Simulation summary

Task: estimate the DFT (PBEsol) result for PbSnMg2S2Se2 (Cm).
Answer: bulk modulus K 60 GPa

Q: What does mBEEF give for Ga2NAs (R3m) (external pressure of 3 GPa)?
A: The D(E) averaged from about 0.2 eV below to about 0.2 eV above EF is 0.109 states/eV per atom.

Q: What does PET-OMat-S (machine-learned potential) give for Bi2CdK4 (R-3m) (remark: without LO-TO splitting)?
A: The top zone-centre optical mode is 178 cm-1.

Task: estimate the DFT (PBEsol) result for Ti2Ge (I4/mmm).
Answer: cell volume per atom 15.7 A^3/atom

Task: estimate the GFN1-xTB (tight binding) result for ordered Sn0.6Si0.4 (R3m).
Answer: VRH shear modulus G 20.67 GPa, Hill-averaged Young's modulus 55.95 GPa, elastic stiffness coefficient c11 94.33 GPa, elastic stiffness coefficient c12 50.82 GPa, elastic stiffness coefficient c13 45.34 GPa and elastic stiffness coefficient c33 100.8 GPa

Task: estimate the DFT (PBEsol) result for KHCl2 (R-3m).
Answer: formation energy per atom -1.30 eV per atom

Q: What does HISS give for silicon disulfide (SiS2) (P3_221) (external pressure of 3 GPa)?
A: The theoretical Eg^dir is 3.992 eV.

Task: estimate the DFT (r2SCAN) result for AlBiO2 (C2/m).
Answer: density ρ 8.152 g cm⁻³, mean nearest-neighbour (NN) spacing 2.099 angstrom, unit-cell edge length a 5.344 angstrom, b-axis length 3.052 angstrom, unit cell dimension c 6.921 angstrom and conventional unit cell angle β 104.8 °

Q: What does hybrid DFT (HSE06) give for Mn2ScSi2 (I4/mmm) (in the unit cell of DyMn2Si2)?
A: The theoretical energy band gap is 0.00 eV.

Task: estimate the DFT (r2SCAN) result for SnMn2S4 (Cmmm) (sheared by +2.25% between the [010] and [100] axes).
Answer: maximum site-projected spin moment 4.431 μ_B, E_strain 1.239 meV per atom and σ_shear 0.878 GPa

Task: estimate the DFT (LDA) result for alpha-quartz silica (P3_221) (sheared by +2.25% between the [1-100] and [0001] axes).
Answer: E_strain 1.054 meV per atom and σ_shear 1.211 GPa

Task: estimate the MACE-MPA-0 (machine-learned potential) result for ZnMg3Se3Te (Cm).
Answer: formation energy per atom -1.02 eV per atom

Q: What does B1WC give for CdIn2GeO6 (R-3)?
A: The theoretical Eg^dir is 2.389 eV.

Task: estimate the DFT (r2SCAN) result for AgHg2InS4 (I-42m) (+3% uniaxial strain along [001]) (remark: without LO-TO splitting).
Answer: top zone-centre optical mode 305 cm-1

Task: estimate the r2SCAN+SOC result for V2NbZrGe2 (P4mm).
Answer: cell volume per atom 16.0 A^3/atom

Task: estimate the DFT (PBEsol) result for Ra3BaF8 (Pm-3m).
Answer: longitudinal sound velocity vl (polycrystalline) 3.703 km/s, polycrystalline transverse sound velocity 1.901 km/s and elastic-constant Debye temperature TD 231.0 K

Task: estimate the optB88-vdW result for Ti2Pd2InGa (P-6m2).
Answer: theoretical energy band gap 0.00 eV

Q: What does PET-OMAD-S (machine-learned potential) give for B7N4P3 (I-4m2)?
A: The lowest zone-centre optic mode frequency (negative when imaginary) is 188.9 cm-1, the Tr(κL)/3 at room temperature is 117.4 W/m-K, the phonon thermal conductivity perpendicular to the c-axis at room temperature is 142.4 W/m-K and the mean phonon thermal conductivity κph at room temperature, excluding phonon-isotope scattering is 128.2 W/m-K.

Task: estimate the PET-OMat-S (machine-learned potential) result for Hg4SSe2Te (P4/mmm).
Answer: VRH shear modulus G 17.68 GPa, Hill-averaged Young's modulus 47.19 GPa, elastic stiffness coefficient c11 71.91 GPa, elastic stiffness coefficient c12 35.73 GPa, elastic stiffness coefficient c13 34.27 GPa and elastic stiffness coefficient c33 76.06 GPa

Q: What does DFT (PBEsol) give for YMg2Si2 (P4/mmm)?
A: The D(E) averaged from about 0.2 eV below to about 0.2 eV above EF is 0.360 states/eV per atom, the VRH shear modulus G is 43.86 GPa, the Hill-averaged Young's modulus is 109.9 GPa, the elastic stiffness coefficient c11 is 126.5 GPa, the elastic stiffness coefficient c12 is 49.12 GPa and the elastic stiffness coefficient c13 is 35.54 GPa.

Q: What does N12 give for Al4NP2As (Cm) (remark: doubtful)?
A: The electron band mass is 0.19 m₀.

Task: estimate the r2SCAN+D4 result for BiLaRb2Te4 (P2/m).
Answer: lowest zone-centre optic mode frequency (negative when imaginary) 32.97 cm-1, mean electronic dielectric constant ε∞ 7.207 and mean long-wavelength refractive index 2.684

Q: What does HSE06+D3 give for hafnium trisulfide (HfS3) (P2_1/m) (uniaxially strained by +4.5% along [010])?
A: The theoretical Eg^dir is 2.160 eV, the E_strain is 18.29 meV per atom and the uniaxial stress (+ tensile, − compressive) is 6.266 GPa.
When HfS3 (monoclinic ZrSe3-type, P21/m) is measured, the smallest direct gap is 2.3 eV (nanostructure, UV-vis-NIR absorption).

Q: What does DFT (r2SCAN) give for ilmenite-type zinc metatitanate (ε_biax = +1.2% in the (0001) plane)?
A: The E_strain is 3.907 meV per atom and the mean biaxial stress (tension positive) is 5.016 GPa.

Task: estimate the hybrid DFT (HSE06) result for RhNbTa2 (P4/mmm).
Answer: cell volume per atom 16.6 A^3/atom

Q: What does rev-vdW-DF2 give for wurtzite beryllium selenide?
A: The lowest zone-centre optic mode frequency (negative when imaginary) is 95.24 cm-1, the Tr(κL)/3 at room temperature is 83.10 W/m-K, the phonon thermal conductivity perpendicular to the c-axis at room temperature is 84.16 W/m-K, the c-axis component of the lattice thermal conductivity tensor at room temperature is 80.99 W/m-K and the mean phonon thermal conductivity κph at room temperature, excluding phonon-isotope scattering is 189.2 W/m-K.

Q: What does PET-MAD-S 1.6 (machine-learned potential) give for NaLiAgSb (F-43m)?
A: The formation energy per atom is -0.45 eV per atom.

Q: What does MACE-MPA-0 (machine-learned potential) give for Ge7STe6 (R-3m)?
A: The elastic stiffness coefficient c44 is 51.49 GPa, the Voigt-Reuss-Hill Poisson ratio ν_VRH is 0.244, the longitudinal sound velocity vl (polycrystalline) is 3.947 km/s, the polycrystalline transverse sound velocity is 2.298 km/s and the elastic-constant Debye temperature TD is 256.0 K.

Task: estimate the DFT (r2SCAN) result for Cd4Se2STe (Pm).
Answer: formation energy per atom -0.71 eV per atom

Task: estimate the hybrid DFT (HSE06) result for NiCdLa4O4 (Cmmm).
Answer: cell volume per atom 21.9 A^3/atom

Q: What does PET-OMAD-S (machine-learned potential) give for VAl (P21/m)?
A: The cell volume per atom is 13.9 A^3/atom.

Q: What does DFT (PBEsol) give for Cs3Br2Cl (Cmcm)?
A: The lowest zone-centre optic mode frequency (negative when imaginary) is 34.06 cm-1, the mean electronic dielectric constant ε∞ is 2.626 and the mean long-wavelength refractive index is 1.620.